First-principles data

We ran GGA-PBEsol on hexagonal La2O2S (space group P-3m1) (-1.2% equibiaxial strain in (10-10)) and found that its static relative permittivity is 15.8.

We ran GGA-PBE on BiSbO4 (space group Cmmm) (+1.6% [001] uniaxial strain) and found that its static relative permittivity is 24.7. When unstrained BiSbO4 (C2/c) is measured, the static permittivity is 19.3 (powder, microwave dielectric measurement).

We ran GGA-PBE on Zr3Si3N8 (space group R3) and found that its static relative permittivity is 23.0.

We ran GGA-PBEsol on Rb4HgP2 (space group R-3m) (fixed K4HgP2 cell) (remark: doubtful) and found that its static relative permittivity is 7.6.

When Mg2ZnS3 (space group Immm) is calculated with GGA-PBE, the static relative permittivity is 41.4.

When zircon-type YPO4 (fixed LuPO4 cell) is calculated with GGA-PBEsol, the static relative permittivity is 8.5. In the lab, unstrained YPO4 (xenotime, I41/amd) shows a static permittivity of 8.1 (natural mineral).

We ran GGA-PBE on HfSe2 (space group P2_1/c) (+2% equibiaxial strain in (100)) (remark: doubtful) and found that its static relative permittivity is 25.7. In the lab, unstrained HfSe2 (P-3m1) shows a static permittivity of 38.2 (in the basal plane, infrared reflectivity).

When MgAlSe2I (space group P2/m) is calculated with GGA-PBEsol, the static relative permittivity is 15.8.